crystal; space group; system; method; V/N [Å^3/atom]; experimental value
wurtzite gallium monophosphide; P6_3mc; at 2 GPa; DFT (PBEsol); 19.7; GaP (F-43m) at ambient pressure: volume 20.24 Å³/atom (diffraction)
InB3As4; P-43m; -; PET-MAD-S 1.6 (machine-learned potential); 17.1; -
YSc3Sb4; R-3m; -; DFT (PBEsol); 25.5; -
hcp elemental cadmium; -; -; SCAN; 21.6; volume 21.59 Å³/atom (diffraction)
Fe5Rh4Cu; P4/m; -; MACE-MPA-0 (machine-learned potential); 13.5; -
Ge4SSe3; P4/mmm; -; DFT (PBE); 22.1; -
Pb2SSe; P4/nmm; -; vdW-DF; 30.8; -
W2MoCo; Fm-3m; uniaxial strain ∥ [111]: +1.6%; EAM (force field); 15.1; -
Pb2CdSSe2; Immm; -; AM05; 26.2; -
ZrHfCN; R3m; -; MACE-MPA-0 (machine-learned potential); 12.3; -
beryllium monoxide (BeO); F-43m; -; vdW-DF2; 7.3; BeO (P63mc): volume 6.90 Å³/atom (diffraction)
IrCo7; Fmmm; -; DFT (PBEsol); 11.0; -
GeCSi6; R3; under biaxial strain of -3% in the (0001) plane; DFT (PBE); 15.6; -
InCuSn2; Pmma; -; DFT (PBEsol); 23.3; -
W3MoO12; Pmm2; -1.5% uniaxial strain along [010]; DFT (PBEsol); 13.8; -
Cd5S2Se2Te; I-4m2; -; PBEsol+D3; 26.7; -
Hf2Ni2Sn; P4/mbm; uniaxial strain ∥ [100]: +2.25%; PET-MAD-S 1.6 (machine-learned potential); 16.8; -
PdNiGe2; Pmn21; +0.5% uniaxial strain along [100]; DFT (PBE); 15.5; -
InTe; Fm-3m; -; LAK; 32.6; volume 29.22 Å³/atom (diffraction)
Ga3PSb2; Imm2; -; MACE-MPA-0 (machine-learned potential); 26.3; -
zinc-blende gallium(III) antimonide; F-43m; -; PET-MAD-S 1.6 (machine-learned potential); 28.9; -
K2NiF4-type distrontium stannate; I4/mmm; -; SCAN; 14.8; -
BST 50/50 (BaSrTi2O6); Fm-3m; under biaxial strain of +3% in the (001) plane; rigid-ion Morse (force field); 12.8; -
Mn6Zn2CSe; P4/mmm; -; DFT (PBEsol); 13.6; -